We ran PBE0@PBE on α-quartz GeO2 (P3221) (+1.5% biaxial strain in the (11-20) plane) and found that its calculated Eg is 5.77 eV. Experimentally, unstrained GeO2 (hexagonal, quartz type, P3121) has a band gap of 6.6 eV.
When AgAlNbRu (F-43m) is calculated with r2SCAN+rVV10 (remark: doubtful: it includes the strain energy of another functional's geometry), the enthalpy of formation is -0.13 eV atom⁻¹.
We ran EAM (force field) on Al₄Cu₂Ni₃Pt (P3m1) ((10-10) in-plane biaxial strain of +1%) and found that its volume is 14.9 Å³ per atom.
When InN (F-43m) (-1.5% biaxial strain in the (001) plane) is calculated with PET-OMAD-S+D3(BJ) (machine-learned potential) (remark: without LO-TO splitting), the ω_max(Γ) is 488 cm^-1. Experiment gives InN (F-43m) a highest zone-centre phonon of 457 cm⁻¹ (film, Raman scattering).
When MoTe4Br (P-1) (at 2 GPa) is calculated with DFT-LDA (remark: doubtful), the direction-averaged hole mass mh (harmonic mean) is 0.621 mₑ.
When CsI₆RbSr₂ (P4/mmm) (at 4 GPa) is calculated with SevenNet-l3i5 (machine-learned potential), the volume is 44.6 Å³ per atom.
When ReSSe (R3m) is calculated with TPSS, the near-Fermi-level density of states (DOS, window half-width ≈ 0.2 eV) is 0.676 states/eV per atom and the Fermi velocity averaged over the Fermi surface is 3.601 10⁵ m/s.
When MoSe₄Ti (P-3m1) is calculated with rev-vdW-DF2, the ρ0λ along c is 604.0 10⁻¹⁶ Ω m².